Sc2Pb, (10-10) film, about 9 Å thick / GGA-PBE / lattice parameter a 5.124 angstrom / unit cell dimension b 6.248 angstrom / mean nearest-neighbor separation 3.006 angstrom / vertical distance between the top and bottom atoms 7.451 angstrom
Ba1 Nb2 O6 Pb1 [Fm-3m] / GGA-PBEsol / lattice parameter a 8.109 angstrom
MoNiSi [F-43m] / r²SCAN (remark: doubtful: it includes the strain energy of another functional's geometry) / E_f -0.02 eV/atom
Br3 Mg2 P1 Sn1 [P4/mmm] / SCAN / calculated band gap 0.00 eV
RhIrO4 [Cmmm], Fe substituting for Rh, 1 in 4 / GGA-PBEsol / energy of substitution -1.12 eV
alpha-antimony telluride, 2D sheet, number of layers: 1 / DFT-LDA / calculated lowest direct bandgap 0.894 eV
Co1 Fe2 Ni1(100) [Imm2], film 7.4 angstroms in thickness / r²SCAN / net magnetization 2.10 μB per atom
Cu2 Mo1 S6 Sn1 [R3], neutral vacancy on the copper sublattice (3-fold site), 30-atom host supercell / RPBE / DOS within ~0.4 eV of E_F 0.408 states/eV per atom
high-temperature clinoenstatite (magnesium metasilicate) / r²SCAN / E_f -3.11 eV/atom; vs measured: MgSiO3 (enstatite, Pbca): formation enthalpy = -1548.9 kJ/mol (298 K)
α-tungsten disilicide(001), film 7.9 angstroms in thickness / PW91 (remark: doubtful: it includes the strain energy of another functional's geometry) / surface energy per unit area 2.35 J/m2
gamma-indium monoselenide, 2D sheet, 2-layer stack / vdW-DF-cx / EA 4.60 eV; vs measured: InSe (layered, R3m): electron affinity = 4.45 eV (few layers)
bct indium(001), film 6.9 angstroms in thickness / PBE+rVV10L (remark: doubtful: it includes the strain energy of another functional's geometry) / surface energy per unit area 0.53 J/m2; vs measured: In (I4/mmm): mean surface energy = 0.63 J/m² (generally measured just below the melting point)